DFT results

Fe₂GeS₄ (I4̄); HSE06; computed VBM–CBM gap 2.2 eV [lab value: Fe2GeS4 (Pnma): band gap = 1.36 eV (direct)]
Li2MgCdBi2 (P-4m2); r²SCAN+rVV10; incompressibility 37 GPa
spinel LiTi₂O₄ (Fd3̄m); r2SCAN; energy width ΔE of the transparent range above the lowest plasmon resonance 2.61 eV; width of the hyperbolic energy window 0.00 eV; C* 16; color coordinate L* 31; CIELAB red–green component -6; b* component in CIE L*a*b* color space -15
Fe₂O₃ (C2/m), element: Fe; harmonic phonons (r²SCAN+U, with PBEsol+U's Born charges); r2SCAN+U frequency of the lowest zone-center optical mode (imaginary reported as negative) 60 cm-1; highest Γ-point phonon frequency without LO-TO splitting (r2SCAN+U) 749 cm-1; lowest vibrational frequency among modes that double the unit cell (r2SCAN with Hubbard U, negative for an unstable mode) 34 cm-1; imaginary soft-mode frequency from r2SCAN with a Hubbard U correction (most negative value, 0 if none) 0 cm-1; maximum phonon frequency (r2SCAN+U) 756 cm-1; ⟨ω_ph⟩ (r2SCAN+U) 366 cm-1 [lab value: Fe2O3 (corundum-type alpha, R-3c): highest zone-centre phonon = 614 cm⁻¹ (powder, Raman)]